DFT results

- B1 magnesium sulfide: DFT-PBE Poisson's ratio from the Hill-averaged bulk and shear moduli 0.217, isotropic aggregate V$_P$ 7.415 km s⁻¹, transverse wave speed c$_T$ in a polycrystalline solid 4.459 km s⁻¹, elastic Debye temperature θ$_D$ 562.2 K
- L12 TaIr$_3$: DFT-PBEsol E$_f$ -0.69 eV atom⁻¹
- otavite (CdCO3) [R-3c]: DFT-PBEsol m$_h$* (harmonic average over directions) 1.643 m_e
- rock salt lanthanum monotelluride [Fm-3m], biaxial ε$_∥$ = -1.5%, (111) plane: DFT-PBEsol intrinsic resistivity at 300 K 22.0 μΩ cm [measured: unstrained LaTe (NaCl type, Fm-3m): resistivity 50 μΩ cm]
- beta-gallium nitride: DFT-PBEsol mean atomic volume 11.4 Å³ per atom [measured: GaN (P63mc): volume 11.52 Å³/atom (diffraction)]
- ScAlN2 [R3m], -0.5% uniaxial strain along [1-100]: DFT-PBEsol Hill shear modulus 55.81 GPa, Young's modulus (Voigt–Reuss–Hill average) 150.7 GPa, energy difference ΔE with respect to the unstrained lattice 0.212 meV/atom, stress along the uniaxial loading direction (positive for tension) -1.024 GPa, Poisson's ratio from the Hill-averaged bulk and shear moduli 0.350
- cubic Sr$_4$S$_3$O [Pm-3m]: DFT-PBE (remark: doubtful: the cell and its end members may not have kept one structure) enthalpy of mixing ΔH$_{mix}$ from the Fm-3m end members SrO and SrS 144.3 meV/atom
- B3 beryllium telluride, biaxial ε$_∥$ = -0.8%, (001) plane: LAK calculated smallest direct gap 4.028 eV [measured: unstrained BeTe (F-43m): smallest direct gap 4.1 eV (298 K)]
- trigonal ordered AlSb$_{0.5}$P$_{0.5}$ [P3m1]: DFT-PBEsol elastic Debye temperature θ$_D$ 356.0 K
- orthorhombic Li$_5$Mg$_3$ [Cmmm]: DFT (LDA) (remark: doubtful: the cell and its end members may not have kept one structure) mixing energy relative to Mg and Li in the P63/mmc structure -53.52 meV/atom
- rhombohedral Ni$_3$O$_2$ [R-3m]: PET-OMAD-S (machine-learned potential) lowest zone-centre optic mode frequency (negative when imaginary) 157.2 1/cm
- LiAgGe [P63/mmc]: MACE-MPA-0 (machine-learned potential) mean atomic volume 17.2 Å³ per atom
- TiN [Fm-3m], on the lattice of TiC: optB88-vdW electronic density of states near the Fermi level (within about 0.2 eV) 0.473 states/eV per atom, mean Fermi velocity ⟨v$_F$⟩ 6.415 10⁵ m/s
- 2H-YCuO$_2$: PET-OMAD-S (machine-learned potential) C$_{44}$ 37.27 GPa, Poisson's ratio from the Hill-averaged bulk and shear moduli 0.307
- K4I3Cl [Pm-3m]: PET-OMAD-S (machine-learned potential) Hill shear modulus 6.42 GPa, Young's modulus (Voigt–Reuss–Hill average) 16.67 GPa, highest Γ-point phonon frequency of the simulation cell 122.4 1/cm, Poisson's ratio from the Hill-averaged bulk and shear moduli 0.298, isotropic aggregate V$_P$ 2.750 km s⁻¹, transverse wave speed c$_T$ in a polycrystalline solid 1.476 km s⁻¹
- rock salt potassium fluoride: DFT (LDA) (remark: without LO-TO splitting) highest phonon wavenumber at q = 0 (without LO–TO splitting) 212 1/cm [measured: highest zone-centre phonon 185.8 cm⁻¹]